We ran r2SCAN on Ca₂MgPd₂ in Immm and found that its formation energy is -0.7 eV per atom.
When the neutral point defect Se_{Te} (site 1 of 2) in ordered HfS₀.₂₅Se₁.₂₅Te₀.₅ in P3m1 (36-atom supercell) is calculated with mTASK, the electronic DOS in a window of about ±0.4 eV centered on the Fermi energy is 0.079 states/eV per atom.
We ran LDA on Sc2CoSiGe in C2/m and found that its electronic DOS in a window of about ±0.2 eV centered on the Fermi energy is 0.648 states/eV per atom.
When the neutral point defect V_{Ni} in Ni₃Bi₂Se₂ in I2₁3 (relative to the pure elements, supercell of 28 atoms) is calculated with SevenNet-0 (machine-learned potential), the ΔEf is 0.2 eV.
When the point defect Se_{Br} (site 2 of 3) in a sheet of AuAlClBr₃ (substituted fraction x = 1/18) is calculated with HSE06 (remark: doubtful), the EA is 5.7 eV.
We ran r2SCAN on the neutral point defect V_{Zn} (site 6 of 7) in CaPdZn₁₁ in P1̄ (26-atom supercell) and found that its mean radial displacement of the defect's first coordination shell (positive outward) is -0.011 Å and its largest displacement of a host atom is 0.097 Å.
When the AgCu₇(110) surface in P4/mmm (3.7 Å thin film) is calculated with LDA, the electronic DOS in a window of about ±0.2 eV centered on the Fermi energy is 0.293 states/eV per atom.
We ran PBEsol on the (11-20) surface of Ba2NH in P-3m1 (9.6 Å film) and found that its EA is 1.2 eV.
When ZrPt2Si2 in Fmmm is calculated with PBEsol, the volume per atom is 16 Å3/atom.
When the point defect Al_{Ga} in beta-CuGaO₂ (substituted fraction x = 1/8) is calculated with HSE06, the calculated largest gap near EF is 1.221 eV and the calculated energy gap between occupied and unoccupied states is 1.221 eV. Experiment gives undoped CuGaO2 (Pna21) a band gap of 1.47 eV (powder, diffuse reflectance absorption edge).
When BeZnGe₂As₄ in I4̄2m is calculated with r2SCAN, the unit-cell edge length a is 5.542 Å and the c is 10.97 Å.
We ran r2SCAN on the point defect Hg_{Al} (5-fold site) in Ca₂Au₄AgAl₃ in C222 (substituted fraction x = 1/9) and found that its electronic DOS in a window of about ±0.4 eV centered on the Fermi energy is 0.395 states/eV per atom.